First-principles data

When Pd3Ni3GeSi5 (P4mm) (-3.6% uniaxial strain along [110]) is calculated with r2SCAN, the V/N is 13 Å3/atom.
We ran HSEsol on Pt₅Cu (P6̄2m) (+1.8% [0001]/[11̄00] shear strain) and found that its theoretical band gap is 0.0 eV.
When BaNiS3 (P63/mmc) is calculated with PBEsol, the formation energy per atom is -1.0 eV atom⁻¹.
When C₄H₂₀Cl₆Ir₂O₆ (P1̄) (uniaxially strained by +3% along [100]) is calculated with r2SCAN+D3(BJ) (remark: doubtful), the harmonic mean of the directional hole effective masses is 7.573 m_0.
We ran PET-OMAD-S (machine-learned potential) on Pb5SnSe6 (P-3m1) (+3% uniaxial strain along [0001], other dimensions held) and found that its strain energy Es is 4.845 meV/atom and its σ_uniaxial (tensile > 0) is 1.827 GPa.
When Sn2SeSO10 (C2) is calculated with HSE06, the a is 7.041 angstrom, the unit-cell parameter b is 8.561 angstrom, the unit-cell parameter c is 7.149 angstrom, the crystal density is 4.333 g/cm3, the average distance from each atom to its closest neighbor is 1.655 angstrom and the conventional-cell β is 115.3 deg.
When MgO₂ (Pa3̄) is calculated with PBEsol, the theoretical minimum direct band gap is 4.000 eV. In the lab, MgO2 (Pa-3) shows an optical gap of 4.41 eV (nanostructure, UV-Vis absorption).
When ordered Cs₀.₆Na₀.₄Cl₀.₆I₀.₂Br₀.₂ (I4̄m2) is calculated with r2SCAN, the electron effective mass is 0.43 m_0.
When Ni₂AuIn₂ (P3m1) is calculated with PBEsol, the average DOS within approximately ±0.2 eV of the Fermi level is 0.519 states/eV per atom, the Voigt–Reuss–Hill shear modulus is 43.59 GPa, the E_VRH is 117.5 GPa, the c11 is 185.9 GPa, the c12 is 113.1 GPa and the c13 is 73.93 GPa.
When NiRu₇ (P6̄m2) is calculated with r2SCAN, the reflectance at 589 nm is 70.50 %, the refractive index n (λ = 589 nm) is 4.833, the k (589 nm) is 5.613, the refractive index n (λ = 193 nm) is 0.766 and the k (193 nm) is 2.665.
We ran r2SCAN on RhPtAgAl (F-43m) (at 15 GPa) and found that its V/N is 14 Å3/atom.
We ran WC on Ag2CuS2 (P21/c) (at 8 GPa) and found that its average DOS within approximately ±0.2 eV of the Fermi level is 0.379 states/eV per atom.
We ran r2SCAN on LaCu₅ (F4̄3m) and found that its average DOS within approximately ±0.2 eV of the Fermi level is 0.490 states/eV per atom.
When ZrSn₃S₇Te (P3m1) (uniaxially strained by -1.6% along [11̄00]) is calculated with r2SCAN+rVV10, the strain averaged over the two transverse directions is 0.418 %.
We ran PBEsol on HfAlGe (Cmcm) and found that its formation energy per atom is -0.5 eV atom⁻¹.
When Ru₅Mo₃ (P4/mmm) is calculated with PBEsol (remark: doubtful: the cell is unstable against strain in DFT), the c11 is 256.4 GPa, the c12 is 392.8 GPa, the c13 is 225.6 GPa, the c33 is 338.9 GPa and the c44 is 107.4 GPa.
When Ti2Zr2O (P4/mmm) (-0.8% biaxial strain in the (110) plane) is calculated with WC, the average DOS within approximately ±0.2 eV of the Fermi level is 1.135 states/eV per atom.
When C₅H₇Br₂N₅ (Pnma) is calculated with SevenNet-0+D3(BJ) (machine-learned potential) (remark: without LO-TO splitting), the highest optical phonon frequency at Γ is 3209 cm^-1.
We ran HSE06 on Sb₄Te₃ (R3̄m) (uniaxially strained by -3% along [112̄0]) and found that its strain energy Es is 5.389 meV/atom and its σ_uniaxial (tensile > 0) is -1.722 GPa.
We ran HSE06 on RhAl₂ (Fm3̄m) and found that its formation energy per atom is -0.8 eV atom⁻¹.
We ran PBEsol on InAl₅Sb₆ (Pm) and found that its harmonic mean of the directional hole effective masses is 0.163 m_0.
When ordered Si₀.₂₅Ge₀.₇₅ (P3m1) ((0001) plane strained biaxially by +1.5%) is calculated with SCAN (remark: doubtful: the gap is so narrow that the bands may be crossed or inverted), the theoretical minimum direct band gap is 0.085 eV.
We ran rVV10 on C₂P₂O₆S₂ (C2/c) (under 6 GPa) (remark: without LO-TO splitting) and found that its highest optical phonon frequency at Γ is 1537 cm^-1.
When MoWN4 (P-6m2) (+3% biaxial strain in the (11-20) plane) is calculated with HSE06 (remark: doubtful: two programs disagree under PBEsol), the electron effective mass is 0.45 m_0.